First-principles data

TiMoTe4 in No. 12, +2% strain along [010], no Poisson relaxation / DFT (LDA) / density of states within about 0.4 eV of the Fermi level: 0.723 states/eV per atom
ordered Hf0.5Zr0.5O2 in No. 115, (001)-plane biaxial strain: +1.6% / DFT-PBE / energy relative to the unstrained cell: 9.266 meV/atom / mean in-plane stress, positive in tension: 8.318 GPa
WMoO6, sheet / DFT (LDA) (remark: doubtful) / lattice constant a: 3.720 Å / lattice constant b: 3.739 Å / mean distance to the nearest neighbour: 1.795 Å
LaYO3 in P3m1, -1% uniaxial strain along [0001] / MACE-MPA-0 (machine-learned potential) / volume: 15.1 Å³/atom
rutile (TiO2), +1% equibiaxial strain in (001), other strain components zero / GW (G0W0@PBE) / calculated band gap: 3.14 eV [measured: unstrained TiO2 (rutile, P42/mnm): band gap = 3.0 eV (bulk)]
RbInClBr in No. 99 / DFT-PBE / hole mass (harmonic mean over directions): 1.175 m_e
ordered Hf0.25Zr0.75O2 in No. 71 / DFT-PBEsol (remark: doubtful: it includes the strain energy of another functional's geometry) / formation energy: -3.55 eV/atom
ordered CdS0.5Se0.5 in No. 115 / DFT-HSE06 / calculated band gap: 1.68 eV
TiNbCo4 in No. 51, (010)-plane biaxial strain: +2.4% / DFT-PBEsol / lattice constant a: 4.780 Å / lattice constant b: 4.584 Å / lattice constant c: 6.761 Å / density: 8.441 g/cm³ / mean distance to the nearest neighbour: 2.455 Å / longest distance from Nb to its first shell of neighbours: 2.944 Å
Li6MnNi2O6 in C2/c / PBE+U / lattice constant a: 10.93 Å / lattice constant b: 10.50 Å / lattice constant c: 5.396 Å / β of the conventional cell: 117.0 °
YAu2P2 in No. 139 / DFT-PBE (remark: without LO-TO splitting) / highest zone-center phonon: 305 cm-1
CsCu2I3 in No. 63, (010)-plane biaxial strain: +2.25% / DFT-PBEsol / calculated smallest direct gap: 2.091 eV
ordered Ga0.5In0.5As0.5Sb0.5 in No. 160 / PBE+D3(BJ) / density of states within about 0.2 eV of the Fermi level: 0.117 states/eV per atom / shear modulus (Hill average): 22.71 GPa / Young's modulus (Hill average): 58.93 GPa / elastic constant C11: 77.84 GPa / elastic constant C12: 34.94 GPa / elastic constant C13: 28.91 GPa
Mg4TiSnO8 in No. 216 / rigid-ion Morse (force field) / volume: 11.2 Å³/atom
MnFe6Pt in No. 123 / DFT-PBEsol / lattice constant a: 4.037 Å / lattice constant c: 5.748 Å / density: 10.37 g/cm³ / mean distance to the nearest neighbour: 2.457 Å
Ag4Cd2CS2 in P4/mmm, at 1.5 GPa / r2SCAN+D4 / calculated band gap: 0.00 eV
GaB3N3As in No. 25 / PBE+D3(BJ) / density: 2.550 g/cm³ / mean distance to the nearest neighbour: 1.519 Å / lattice constant a: 2.590 Å / lattice constant b: 6.762 Å / lattice constant c: 8.146 Å / mean distance from the Ga site to its first shell of neighbours: 1.960 Å
GaAl2BP4 in No. 6 / DFT-PBE / shortest distance from P to its first shell of neighbours: 2.001 Å / longest distance from P to its first shell of neighbours: 2.434 Å
NaNbO3 in No. 38 / DFT-PBEsol / bulk modulus: 155 GPa [measured: NaNbO3 (Pbcm): bulk modulus = 157.5 GPa (298 K)]
α-CoSO4, FM spin arrangement / PBE+U / largest spin moment on one atom: 2.597 μB [measured: CoSO4 (α, Cmcm): ordered moment = 3.3 μB (for Co, 4.2 K)]
La2MnAlSe6 in P4/mmm / DFT-r2SCAN / magnetic moment: 0.40 μB/atom
TiRhCoAl in No. 47 / DFT-PBEsol / calculated band gap: 0.00 eV
Sb2SeTe2, two-dimensional crystal, under an in-plane biaxial strain of +1.2% / PET-MAD-S 1.6 (machine-learned potential) / energy relative to the unstrained cell: 2.018 meV/atom / mean in-plane stress, positive in tension: 0.855 N/m
Na2LuAgI6 in Fm-3m / PBE+D3 / hole mass (harmonic mean over directions): 0.458 m_e
MgGeO3 in No. 155, 2 GPa / SevenNet-0+D3(BJ) (machine-learned potential) / volume: 9.6 Å³/atom [measured: MgGeO3 (C2/c) at ambient pressure: volume = 10.88 Å³/atom (293 K, diffraction)]
Fe5Co4Pd in No. 83, [110] axis strained uniaxially by -2.4% / DFT-PBEsol / calculated band gap: 0.00 eV
orthorhombic ZnGeN2 in No. 33, (001)-plane biaxial strain: +3% / PET-OMat-S (machine-learned potential) / energy relative to the unstrained cell: 22.44 meV/atom / mean in-plane stress, positive in tension: 9.624 GPa
ordered AlP0.5As0.25Sb0.25 in No. 111 / DFT-PBE / density: 3.216 g/cm³ / mean distance to the nearest neighbour: 2.458 Å / lattice constant a: 5.738 Å / lattice constant c: 5.747 Å / mean distance from the Al site to its 4 nearest neighbours: 2.488 Å
dreyerite (BiVO4), 12 GPa / DFT-PBEsol / static dielectric constant: 21.1 [measured: BiVO4 (C2/c) at ambient pressure: static permittivity = 68 (polycrystal, microwave measurement at 5 GHz)]
Ta3FeS6 in No. 182, FM spin arrangement / PW91 (remark: doubtful: it includes the strain energy of another functional's geometry) / formation energy: -1.03 eV/atom
ordered In0.6Ga0.4P0.4As0.6 in No. 160 / DFT-PBEsol (remark: doubtful: the gap is so narrow that the bands may be crossed or inverted) / calculated band gap: 0.04 eV
ordered GaSe0.75S0.25 in No. 156, (0001)-plane biaxial strain: -3% / rev-vdW-DF2 / volume: 23.1 Å³/atom